DFT results

GaSi5 (Cmce) by DFT-r2SCAN -> total magnetic moment per atom 0.0 Bohr magnetons per atom
CaMn2GeN4 (P21/c) by DFT-r2SCAN -> maximum magnetic moment on an individual atom 3.44 μ_B, μ_0M_s 0.39 T, min(E$_{non}$-FM) − E$_{FM}$ -133 meV per magnetic atom
Cu$_5$InTe$_4$ (P1) by r2SCAN+rVV10 -> crystallographic density D$_x$ 6.80 g/cm3, energy relative to the most stable decomposition products 66 meV per atom, cohesion energy 3.44 eV per atom, density of states at the Fermi energy 0.02 per eV per atom
Sb$_4$Te$_3$ (P-3m1) by r2SCAN+rVV10 -> V/N 32 Å3/atom [observed: Sb4Te3 (R-3m): volume 31.50 Å³/atom (293 K, diffraction)]
Rh$_3$SbTe$_5$ (Pnma) by r2SCAN+rVV10 -> crystallographic density D$_x$ 8.40 g/cm3, energy relative to the most stable decomposition products 8 meV per atom, cohesion energy 4.14 eV per atom, density of states at the Fermi energy 0.28 per eV per atom
ZrMoGa$_3$ (P-1) by DFT-r2SCAN -> V/N 17 Å3/atom
RuVO$_5$ (P2/c) by r2SCAN+rVV10 -> total magnetic moment per atom 0.0 Bohr magnetons per atom
Co$_3$Se$_4$ (Cmmm), double counting: fixed, bands: r2scan, kelvin: 600 by r2SCAN+DMFT at 600 K with a fixed double counting -> relative DMFT spectral weight of the magnetic ions at the poorer gap edge (taken as 0 for no gap or a gap set by a wide band) 0.00 %
TiRu$_3$B$_2$ (Pmc2$_1$) by DFT-r2SCAN -> formation enthalpy -0.5 eV per atom
Mg$_2$InRuO$_6$ (R3) by DFT-r2SCAN -> V/N 11 Å3/atom
PtC (R-3m) by r2SCAN+rVV10 -> crystallographic density D$_x$ 16.05 g/cm3, energy relative to the most stable decomposition products 284 meV per atom, cohesion energy 6.63 eV per atom, density of states at the Fermi energy 0.27 per eV per atom
BaCr$_2$SnS$_5$ (P-1) by DFT-r2SCAN -> crystallographic density D$_x$ 3.93 g/cm3, energy relative to the most stable decomposition products 32 meV per atom, cohesion energy 4.24 eV per atom
TiNi$_6$Si (P4/mmm) by the RPA on formation and cohesion (on r2SCAN's orbitals) -> cohesive energy E$_{coh}$ from ACFDT-RPA 4.72 eV per atom
CoPdGe (P-62m) by DFT-r2SCAN -> maximum magnetic moment on an individual atom 1.52 μ_B, μ_0M_s 0.00 T, magnitude of the spin polarisation of the Fermi-level density of states 0.00 %, min(E$_{non}$-FM) − E$_{FM}$ -25 meV per magnetic atom
Sr$_2$AlSbO$_5$ (P2$_1$) by DFT-r2SCAN -> total magnetic moment per atom 0.0 Bohr magnetons per atom
Ni$_2$GeTe$_5$ (R3m) by r2SCAN+rVV10 -> formation enthalpy -0.2 eV per atom